Calculated properties

MgCu2-type LuAl₂ / WC / average volume per atom: 18.8 Å³ per atom
rhombohedral CaGa₂Sb₂ (R-3m, rhombohedral) / PET-MAD-S 1.6 (machine-learned potential) / ΔHf: -0.56 eV per atom
TiIrO4 (I-4m2) / PBE / unit cell dimension a: 3.862 Å / unit-cell parameter c: 9.849 Å / ρ_calc: 6.875 g/cm^3 / mean nearest-neighbour distance: 1.978 Å / shortest Ir–neighbor distance in the first coordination shell: 1.981 Å / d_max from Ir to its first coordination shell: 2.049 Å
Zr4PtZn (C2/m), +3% uniaxial strain along [100] / PBEsol / mean density of states in a window of roughly ±0.2 eV centred on EF: 0.710 states/eV per atom / strain-induced change in total energy: 3.340 meV/atom / longitudinal stress in uniaxial tension (+) or compression (−): 1.853 GPa
orthorhombic HfSnSi₂O₈ (Immm, orthorhombic) / PBE (remark: without LO-TO splitting) / highest optical phonon frequency at Γ: 839 1/cm
cubic Ga₄As₃P (P-43m, cubic) / LDA / calculated Eg (direct): 0.835 eV; vs expt.: Ga4As3P (alloy, F-43m): band gap 1.72 eV (film, photoluminescence)
monoclinic AgCrO₂ (C2/m, monoclinic), (010) biaxial strain, ε∥ = +1.5%, ε⊥ = 0 / SevenNet-l3i5 (machine-learned potential) (remark: doubtful) / strain-induced change in total energy: 5.883 meV/atom / average in-plane normal stress (+ tensile, − compressive): 4.800 GPa
Sn3Si2C3 (P3m1), on the lattice of Ge3Si2C3 / rev-vdW-DF2 / mean density of states in a window of roughly ±0.2 eV centred on EF: 0.242 states/eV per atom